crystal, symmetry, experiment, method, remark, result
triclinic MnCl2 (manganous chloride), P-1, -, r2SCAN+U+rVV10, -, "maximum local magnetic moment 4.50 μ_B; μ_0M_s 0.58 T; lowest energy among non-FM spin configurations, referenced to FM -16 meV per magnetic atom"
trigonal NiCoMnF6, P312, -, r2SCAN+U, -, "maximum local magnetic moment 4.25 μ_B; μ_0M_s 0.67 T; lowest energy among non-FM spin configurations, referenced to FM -27 meV per magnetic atom"
GdNBr3, F222, -, r2SCAN meta-GGA, -, "maximum local magnetic moment 6.97 μ_B; μ_0M_s 0.00 T; lowest energy among non-FM spin configurations, referenced to FM -2 meV per magnetic atom"
triclinic La4Cu3RuO12, P-1, -, r2SCAN meta-GGA, -, maximum local magnetic moment 1.47 μ_B; μ_0M_s 0.14 T; absolute value of the spin polarization at EF 45 %
rock-salt MnN, Fm-3m, "MnN (theta-MnN, tetragonally distorted NaCl type, I4/mmm): ordered moment 3.3 μB (for Mn, 300 K, neutron powder diffraction)", r2SCAN meta-GGA, -, "maximum local magnetic moment 3.30 μ_B; μ_0M_s 0.00 T; absolute value of the spin polarization at EF 0.0 %; lowest energy among non-FM spin configurations, referenced to FM -121 meV per magnetic atom"
CrSiO3, Pnma, -, r2SCAN+U, -, "maximum local magnetic moment 3.12 μ_B; μ_0M_s 0.00 T; lowest energy among non-FM spin configurations, referenced to FM -15 meV per magnetic atom"
cubic Mn7O8, Fm-3m, -, PBE+U, -, "maximum local magnetic moment 4.26 μ_B; μ_0M_s 0.20 T; lowest energy among non-FM spin configurations, referenced to FM -43 meV per magnetic atom"
trigonal BaV3S6I2, P321, -, r2SCAN+rVV10, the magnetic order is undecided, "maximum local magnetic moment 0.91 μ_B; μ_0M_s 0.10 T; lowest energy among non-FM spin configurations, referenced to FM 0.0 meV per magnetic atom"
double perovskite SFWO, -, "ordered moment 3.86 μB (for Fe, 10 K, neutron powder diffraction)", r2SCAN+U, -, "maximum local magnetic moment 3.48 μ_B; μ_0M_s 0.00 T; lowest energy among non-FM spin configurations, referenced to FM -5 meV per magnetic atom"
rhombohedral Fe7NiRh, R3, -, r2SCAN meta-GGA, -, "maximum local magnetic moment 2.93 μ_B; μ_0M_s 2.31 T; absolute value of the spin polarization at EF 52 %; lowest energy among non-FM spin configurations, referenced to FM 178 meV per magnetic atom"
rhombohedral Sr3LaCo2Fe2O12, R3, -, r2SCAN+U, -, "maximum local magnetic moment 3.49 μ_B; μ_0M_s 0.57 T; absolute value of the spin polarization at EF 99 %; lowest energy among non-FM spin configurations, referenced to FM 105 meV per magnetic atom"
orthorhombic Cs2LiMoCl6, Imm2, -, r2SCAN+U+rVV10, -, "maximum local magnetic moment 2.05 μ_B; μ_0M_s 0.00 T; lowest energy among non-FM spin configurations, referenced to FM -58 meV per magnetic atom"